Computed values

Sc2O (#129) / TM / volume 15.3 Å³/atom
Bi6Ca4O13 (#38), at 10 GPa / hybrid DFT (HSE06) / volume 14.6 Å³/atom
CdSn4S3Se2 (#107) / SevenNet-0 (machine-learned potential) / lowest optical phonon at the zone centre (negative if imaginary) -100.6 cm⁻¹
LuAgSSe (R-3m), -1.5% biaxial strain in the (11-20) plane / HISS / calculated band gap 2.71 eV
NiBaS3 (#194) / LAK / calculated band gap 0.15 eV
nitratine (NaNO3) (R-3c) / PBEsol+D3(BJ) / volume 12.0 Å³/atom; vs measured: volume 12.28 Å³/atom (diffraction)
In2ScYN4 (#25), ε_[001] = -2%, uniaxial / hybrid DFT (HSE06) / calculated smallest direct gap 2.857 eV
Ga2InAl2As5 (#8), (010)-plane biaxial strain: +2.4% / hybrid DFT (HSE06) (remark: without LO-TO splitting) / top optical phonon 349 cm-1
La2VAsO8 (I-4m2) / WC (remark: doubtful: it includes the strain energy of another functional's geometry) / energy of mixing from LaVO4 and LaAsO4 in the I41/amd structure -0.541 meV/atom
Sr2Li2CoO2S2 (I4/mmm) / DFT (PBEsol) (remark: without LO-TO splitting) / top optical phonon 568 cm-1
LiNO3 (#167) / hybrid DFT (HSE06) (remark: without LO-TO splitting) / top optical phonon 1467 cm-1; vs measured: highest zone-centre phonon 1385 cm⁻¹ (single crystal, polarized Raman spectroscopy)
Pd2LaEuSb2 (#164) / PBEsol+U / net moment 1.16 μB/atom
Ir2AgSc3 (#164) / DFT (PBEsol) / volume 17.1 Å³/atom
ZrSnCl6 (#148), ε_[0001] = +1.6%, uniaxial / GLLB-SC / calculated smallest direct gap 4.037 eV
AlAuMg4 (#97) / PET-OMAD-S (machine-learned potential) / lowest optical phonon at the zone centre (negative if imaginary) 93.94 cm⁻¹
Rb2AsOF5 (#107), (110)-plane biaxial strain: -0.5% / DFT (PBEsol) / energy relative to the unstrained cell 0.076 meV/atom / mean in-plane stress, positive in tension -0.140 GPa
W2C3 (#194), keeping the W2N3 lattice / r²SCAN+D3(BJ) / lowest optical phonon at the zone centre (negative if imaginary) -32.05 cm⁻¹
Nb3Li2NaO6 (#8) / MACE-MPA-0 (machine-learned potential) / transverse speed of sound in a polycrystal 3.633 km/s / elastic Debye temperature 550.2 K
Co4Ti3Mn (Im-3m) / DFT (PBEsol) / volume 12.3 Å³/atom
V2ZrB6 (#191) / DFT (PBEsol) / volume 8.5 Å³/atom
ZnSrBaAs2 (#36) / DFT (PBEsol) (remark: without LO-TO splitting) / top optical phonon 188 cm-1
AuRbH2I4 (#23), keeping the RbAgH2I4 lattice / HISS (remark: without LO-TO splitting) / top optical phonon 680 cm-1
TaP (#109), ε = -2.4% along [110], all other strain components zero / revTPSS / energy relative to the unstrained cell 14.74 meV/atom / uniaxial stress, positive in tension -12.98 GPa
Ge2N2O (#44) / PBEsol on HSE06 bands + spin-orbit coupling / electron mobility at 300 K (mean over directions) 220.6 cm²/(V s) / electron mobility at 300 K (in the strained plane, on average) 218.6 cm²/(V s) / electron mobility at 300 K (normal to the strained plane) 224.6 cm²/(V s)
ZrScMg (#156) / revTPSS / density of states within about 0.2 eV of the Fermi level 1.133 states/eV per atom
Mg2BaGe2 (#69) / HISS / calculated band gap 0.00 eV
AgLi (#227) / DFT (PBEsol) / phonon-limited resistivity at 300 K 7.8 μΩ cm
Al3InAs2Sb2 (#160), at 1.5 GPa / hybrid DFT (HSE06) / lattice constant a 4.232 Å / lattice constant c 41.51 Å / density 4.559 g/cm³ / mean distance to the nearest neighbour 2.551 Å / shortest distance from As to its first shell of neighbours 2.436 Å / longest distance from As to its first shell of neighbours 2.634 Å
Cs2CaCl2I2 (I4/mmm), +3% uniaxial strain along [100] / DFT (PBEsol) (remark: without LO-TO splitting) / top optical phonon 259 cm-1
AlNb (#63) / r²SCAN-L / energy of formation -0.31 eV/atom
Zr6Si2Al (P-62m), on the lattice of Zr6Ga2Al / r²SCAN-L / density of states within about 0.2 eV of the Fermi level 1.025 states/eV per atom
TiZr2Mg (#123) / DFT-LDA / volume 20.4 Å³/atom